GeSiO4 (P-3m1, No. 164), at 4 GPa; MACE-MPA-0+D3(BJ) (machine-learned potential); V/N 18.5 Å^3/atom
4H-zinc sulfide, -4.5% biaxial strain in the (0001) plane; Stillinger-Weber (force field); V/N 19.1 Å^3/atom [expt.: unstrained ZnS (4-layer polytype, P63mc): volume 19.81 Å³/atom (diffraction)]
TlAgNiF4 (I4mm, No. 107); GGA-PBEsol; V/N 14.4 Å^3/atom
cubic CoZrF6 (Fm-3m); GGA-PBEsol; V/N 16.1 Å^3/atom [expt.: volume 15.93 Å³/atom (diffraction)]
hcp Fe (P63/mmc); PW91 (remark: doubtful); V/N 10.3 Å^3/atom [expt.: Fe (Im-3m): volume 11.78 Å³/atom (298 K, diffraction)]
potassium hexafluoronickelate(IV) (Fm-3m, No. 225); vdW-DF-cx; V/N 15.0 Å^3/atom
GeSi5 (C2/m, No. 12), +3.6% biaxial strain in the (100) plane; GGA-PBEsol; V/N 21.4 Å^3/atom
Sr2TiZrO6 (P4/mmm, No. 123), at 6 GPa; PET-MAD-S 1.6 (machine-learned potential); V/N 12.6 Å^3/atom
Zr4Hf3N7 (C2/m); PET-MAD-S 1.6 (machine-learned potential); V/N 11.9 Å^3/atom
B2 cesium bromide, at 1.5 GPa; PET-MAD-S 1.6 (machine-learned potential); V/N 37.0 Å^3/atom
PbSi5C6 (P31m, No. 157); GGA-PBEsol; V/N 11.5 Å^3/atom
CaTiO2Se (Amm2, No. 38), at 10 GPa; WC; V/N 14.4 Å^3/atom
Ta2WCo9 (R3m), +0.75% uniaxial strain along [11-20]; PET-OMat-S (machine-learned potential); V/N 11.9 Å^3/atom
Mg7Li (P-6m2); GGA-PBEsol; V/N 21.9 Å^3/atom
Ga5Al3As4Sb4 (Cm); SevenNet-l3i5 (machine-learned potential); V/N 26.8 Å^3/atom
tin antimonide (P6/mmm, No. 191), at 3 GPa; PET-OMat-S (machine-learned potential); V/N 27.6 Å^3/atom [expt.: SnSb (Fm-3m) at ambient pressure: volume 28.79 Å³/atom (diffraction)]
Al4Se3S (P3m1, No. 156), +1.5% biaxial strain in the (0001) plane; MACE-MPA-0+D3(BJ) (machine-learned potential); V/N 24.2 Å^3/atom
α-RhBi2; MACE-MPA-0 (machine-learned potential); V/N 25.4 Å^3/atom [expt.: volume 24.14 Å³/atom (diffraction)]
BaZrAl8 (C2/m, No. 12), +1.2% uniaxial strain along [010]; r2SCAN meta-GGA; V/N 20.8 Å^3/atom
WSn2 (P6422); SevenNet-0 (machine-learned potential); V/N 20.0 Å^3/atom
Cu4Ag2GaSn (Amm2, No. 38), +1% biaxial strain in the (010) plane; GGA-PBEsol; V/N 14.5 Å^3/atom
C15 Laves phase BaPd2 (Fd-3m); PET-OMat-S (machine-learned potential); V/N 22.3 Å^3/atom
Cs2PbTe3 (Cmcm); GGA-PBEsol; V/N 44.4 Å^3/atom
Li2ZrWO6 (R3, No. 146); SevenNet-0+D3(BJ) (machine-learned potential); V/N 11.0 Å^3/atom